We ran SevenNet-0 (machine-learned potential) on Cu2MnSiSe4 in Fmm2 and found that its formation energy is -0.3 eV atom⁻¹.

In the lab, Si0.75Ge0.25 (diamond-type random alloy, Fd-3m) shows a highest zone-centre phonon of 502 cm⁻¹ (film, 300 K, Raman scattering). When GeSi3 in P-6m2 is calculated with PET-OMAD-S (machine-learned potential) (remark: without LO-TO splitting), the highest-frequency Γ mode without LO–TO splitting is 489 1/cm.

We ran DFT (LDA) on LiYAuAl in F-43m and found that its formation energy is -0.7 eV atom⁻¹.

We ran DFT-HSE06 on Rb2TeS2 in Cmc21 and found that its theoretical Eg^dir is 2.021 eV.

When BeCdGe2As4 in I-42m is calculated with DFT-r2SCAN, the cell volume per atom is 22 A^3/atom.

We ran DFT-PBEsol on CuSiP2 in I-42d and found that its near-Fermi-level density of states (DOS, window half-width ≈ 0.2 eV) is 0.529 states/eV per atom.

When ordered ZnS0.5Se0.5 in P3m1 (at p = 4 GPa) is calculated with Stillinger-Weber (force field), the cell volume per atom is 21 A^3/atom.

We ran WC on Cu2TlBSe4 in I-4 and found that its theoretical energy gap is 0.0 eV.

We ran DFT (LDA) on Ca2PtNi3 in R-3m and found that its cell volume per atom is 15 A^3/atom.

We ran PET-OMAD-S (machine-learned potential) on HfSnO4 in P21/m and found that its bulk modulus is 153 GPa.

As measured, unstrained MnGaGe (Cu2Sb type, P4/nmm) has a saturation moment per atom of 0.553 μB. When MnGaGe in P4/nmm (biaxial ε∥ = -3.6%, (100) plane) is calculated with rVV10, the total magnetic moment per atom is 0.6 μ_B/atom.

When Cd2ZnSe3 in Cc is calculated with DFT-HSE06, the formation energy is -0.8 eV atom⁻¹.

When TiAuIn in F-43m is calculated with WC, the formation energy is -0.2 eV atom⁻¹.

We ran DFT (LDA) on Ni2PtSe6 in R-3 and found that its cell volume per atom is 18 A^3/atom.

We ran rVV10 on AsF4 in P1 (at 6 GPa) and found that its wavenumber of the lowest-lying optical phonon at the Brillouin zone centre (negative if imaginary) is 68.56 1/cm.

When Mg3ZnSi4O12 in C2 is calculated with HSE12s, the theoretical energy gap is 6.4 eV.

When Sn2SiGe2 in Cm is calculated with PET-OMat-S (machine-learned potential), the cell volume per atom is 28 A^3/atom.

When MgZnSe2 in R3m is calculated with revTPSS, the average electron effective mass is 0.14 m0.

When CuGe2P3 in Imm2 is calculated with PET-OMAD-S (machine-learned potential) (remark: without LO-TO splitting), the highest-frequency Γ mode without LO–TO splitting is 389 1/cm.

We ran DFT-PBEsol on Zr2P2O in C2/m and found that its wavenumber of the lowest-lying optical phonon at the Brillouin zone centre (negative if imaginary) is 103.4 1/cm.

We ran DFT-PBEsol on FeCN2 in R-3m and found that its total magnetic moment per atom is 0.0 μ_B/atom.

When RuNiGaMg in Pmmm is calculated with DFT-PBEsol, the near-Fermi-level density of states (DOS, window half-width ≈ 0.2 eV) is 0.477 states/eV per atom, the ⟨vF⟩ is 4.234 10⁵ m/s, the polycrystalline shear modulus in the Voigt-Reuss-Hill approximation is 85.12 GPa, the polycrystalline Young's modulus (Hill) is 216.7 GPa, the direction-averaged ωp is 4.789 eV and the product of resistivity and electron mean free path, averaged over directions is 12.57 10⁻¹⁶ Ω m².

We ran DFT-r2SCAN on VWO2 in R-3m and found that its near-Fermi-level density of states (DOS, window half-width ≈ 0.2 eV) is 0.670 states/eV per atom and its ⟨vF⟩ is 3.387 10⁵ m/s.

When L11 PtPd is calculated with DFT-r2SCAN (remark: without LO-TO splitting), the highest-frequency Γ mode without LO–TO splitting is 213 1/cm.